Simulation summary

hexagonal Co1 Ni3 (space group P-6m2)
functional: PBEsol+SOC
largest on-site spin moment: 1.691 μB
largest absolute orbital contribution to an atom's magnetic moment: 0.070 μB
measured: Co1 Ni3 (alloy, Fm-3m): ordered moment = 1.9 μB (for Co, neutron diffuse scattering)

rhombohedral Br6 Li2 Ru1 (space group R-3)
functional: r2SCAN+rVV10
largest on-site spin moment: 1.430 μB

trigonal F6 Mn1 Zn1 (space group P312)
functional: vdW-DF-cx
largest on-site spin moment: 2.654 μB

hexagonal Al1 Co1 U1 (space group P-62m), +2.25% biaxial strain in the (0001) plane, other dimensions held
functional: r2SCAN
remark: doubtful: a reported test of magnetic order or of stability may not show what is said of it
largest on-site spin moment: 1.944 μB

orthorhombic Cr2 O3 (space group Immm), spins up-up-down
functional: HSE06
largest on-site spin moment: 2.427 μB
E − E(FM start): -25.73 meV per Cr atom
measured: Cr2 O3 (R-3c): ordered moment = 2.76 μB (for Cr, extrapolated to 0 K)

monoclinic Li2 O4 Rb2 Rh1 (space group C2/m)
functional: PBEsol
largest on-site spin moment: 0.584 μB

orthorhombic Ce1 Cu2 La3 O8 (space group Amm2)
functional: PBEsol
largest on-site spin moment: 0.069 μB

monoclinic C<sub>14</sub>H<sub>24</sub>CoN<sub>2</sub>O<sub>15</sub>As<sub>4</sub> (space group C2/c), on the lattice of C14H24CoN2O15P4
functional: TASK
largest on-site spin moment: 2.739 μB